Computed values

## Y3Se2S [Immm]
the RPA on the bulk modulus (on r2SCAN's orbitals) results
bulk modulus K calculated within the RPA: 96 GPa

## TaReC [P4/nmm]
the RPA on the bulk modulus (on r2SCAN's orbitals) results
bulk modulus K calculated within the RPA: 345 GPa

## CaCePaO5F [Cm]
the RPA on the bulk modulus (on r2SCAN's orbitals) results
bulk modulus K calculated within the RPA: 167 GPa

## Ga2SiTe [I-42d]
the RPA on the bulk modulus (on r2SCAN's orbitals) results
bulk modulus K calculated within the RPA: 64 GPa

## Nb6WBi [I4/mmm]
the RPA on the bulk modulus (on r2SCAN's orbitals) results
bulk modulus K calculated within the RPA: 186 GPa

## NiZnP2 [Cmcm]
the RPA on the bulk modulus (on r2SCAN's orbitals) results
bulk modulus K calculated within the RPA: 86 GPa

## Rh2Pd2CdZn3 [P4/mmm]
the RPA on the bulk modulus (on r2SCAN's orbitals) results
bulk modulus K calculated within the RPA: 166 GPa

## LiBaB8 [P4mm]
the RPA on the bulk modulus (on r2SCAN's orbitals) results
bulk modulus K calculated within the RPA: 146 GPa

## Pd2PtCuHg2 [P4mm]
the RPA on the bulk modulus (on r2SCAN's orbitals) results
bulk modulus K calculated within the RPA: 157 GPa

## Zr2SnSb3 [P-4m2]
the RPA on the bulk modulus (on r2SCAN's orbitals) results
bulk modulus K calculated within the RPA: 96 GPa

## orthorhombic bismuth metasilicate [Cmc21]
the RPA on the bulk modulus (on r2SCAN's orbitals) results
bulk modulus K calculated within the RPA: 80 GPa
lab value: Bi2SiO5 (monoclinic ferroelectric, Cc): bulk modulus 69 GPa (300 K, high-pressure synchrotron powder XRD)

## MgSi [P21/m]
the RPA on the bulk modulus (on r2SCAN's orbitals) results
bulk modulus K calculated within the RPA: 65 GPa

## Hf3Se [Cmcm]
the RPA on the bulk modulus (on r2SCAN's orbitals) results
bulk modulus K calculated within the RPA: 129 GPa

## Ag2ZnIn [Pmmn]
the RPA on the bulk modulus (on r2SCAN's orbitals) results
bulk modulus K calculated within the RPA: 88 GPa

## rhenium mononitride [P63/mmc]
the RPA on the bulk modulus (on r2SCAN's orbitals) results
bulk modulus K calculated within the RPA: 363 GPa

## Hf2GaSb3 [P-4m2]
the RPA on the bulk modulus (on r2SCAN's orbitals) results
bulk modulus K calculated within the RPA: 105 GPa

## AgMg2AlSe4 [I-42m]
the RPA on the bulk modulus (on r2SCAN's orbitals) results
bulk modulus K calculated within the RPA: 56 GPa

## RbAcTe2 [Fm-3m]
the RPA on the bulk modulus (on r2SCAN's orbitals) results
bulk modulus K calculated within the RPA: 43 GPa

## PaBC [Cmcm]
the RPA on the bulk modulus (on r2SCAN's orbitals) results
bulk modulus K calculated within the RPA: 252 GPa

## TaAu2 [I4/mmm]
the RPA on the bulk modulus (on r2SCAN's orbitals) results
bulk modulus K calculated within the RPA: 197 GPa

## HfW4C5 [R-3m]
the RPA on the bulk modulus (on r2SCAN's orbitals) results
bulk modulus K calculated within the RPA: 363 GPa

## Hf3W2Tc4Zn [P4/mmm]
the RPA on the bulk modulus (on r2SCAN's orbitals) results
bulk modulus K calculated within the RPA: 209 GPa

## MoOs8Ir [Amm2]
the RPA on the bulk modulus (on r2SCAN's orbitals) results
bulk modulus K calculated within the RPA: 406 GPa

## olivine-type beryllium aluminum oxide
the RPA on the bulk modulus (on r2SCAN's orbitals) results
bulk modulus K calculated within the RPA: 239 GPa
lab value: bulk modulus 242 GPa